First-principles data

At the LDA level, ordered MoS0.5Se0.5Te in P3m1, no. 156 (+2% isotropic strain within the (0001) plane) shows a strain-induced change in total energy of 10.47 meV atom⁻¹ and a mean in-plane normal stress in the tension-positive convention of 3.937 GPa. According to PBE0, N2 Sc1 Y1 in P4/mmm, no. 123 (+1.6% strain applied along the [110] axis) has a theoretical electronic band gap of 1.69 eV. According to PBE, A-site-ordered spinel CuGaCr4S8 (-1% strain applied along the [111] axis) has a theoretical electronic band gap of 0.00 eV. At the PBE level, Co1 Lu3 Mn2 Sn6 in Cmmm, no. 65 shows a magnetic moment per atom of 0.48 Bohr magnetons per atom. At the LDA level, fluorite cadmium difluoride (+2.4% isotropic strain within the (111) plane) shows a theoretical direct gap E_g,dir of 3.185 eV. In the lab, unstrained CdF2 (Fm-3m) shows a smallest direct gap of 8.4 eV. According to LDA, HfZr3S8 in C222 (remark: without LO-TO splitting) has a maximum zone-center phonon frequency (no LO-TO splitting) of 413 cm-1. According to PET-OMat-S+D3(BJ) (machine-learned potential), ordered AlP0.75As0.25 in P-4m2, no. 115 (+1.5% isotropic strain within the (001) plane) has a strain-induced change in total energy of 3.441 meV atom⁻¹ and a mean in-plane normal stress in the tension-positive convention of 1.745 GPa. According to PBEsol, Al2 Cu2 Rh1 in R3m, no. 160 has a cell volume per atom of 13.3 Å3/atom.